Calculated properties

[r2SCAN+U] Fe₆Ba₂O₁₁ (space group R3): maximum magnetic moment on an individual atom = 3.96 μ_B, μ0M = 0.00 T, E(lowest non-FM order) − E(FM) = -301 meV per magnetic atom
[r²SCAN] Sc₃Si₅ (space group P6̄2m): magnetization M = 0.0 μB/atom
[GGA-PBE] I (space group P41212): calculated smallest valence-to-conduction band separation at the same k-point = 1.44 eV; vs experiment: I (Cmce): band gap = 1.25 eV
[HSEsol] Zr₃Te₂S₂Cl₄ (space group P2): calculated E_gap = 0.7 eV
[r²SCAN] MgCa₂P₂ (space group Ibam): calculated E_gap = 1.7 eV
[r²SCAN] NbCrSr₂O₆ (space group I4/m): calculated E_gap = 1.7 eV; vs experiment: NbCrSr2O6 (Fm-3m): band gap = 2.36 eV (diffuse reflectance)
[r2SCAN+U] V₂Ti₃F₁₅ (space group P2/m): density = 2.84 g cm⁻³, energy relative to competing phases = 12 meV/atom
[r²SCAN] WVO₄ (space group C2/m): enthalpy of formation = -2.4 eV/atom
[r²SCAN] Pt₄Lu₄Li₃Si₄ (space group P4̄3m): enthalpy of formation = -0.9 eV/atom
[GGA-PBE] SrC₂ (space group Pa3̄): enthalpy of formation = 0.0 eV/atom; vs experiment: SrC2 (tetragonal, I4/mmm): formation enthalpy = -84.5 kJ/mol (298 K)
[GGA-PBE] BaNd2PtO5 (space group P4/mbm) (remark: 4f moments left out): magnetization M = 0.0 μB/atom
[r2SCAN+rVV10] FeAgBa₂S₄ (space group P2₁/m): enthalpy of formation = -1.5 eV/atom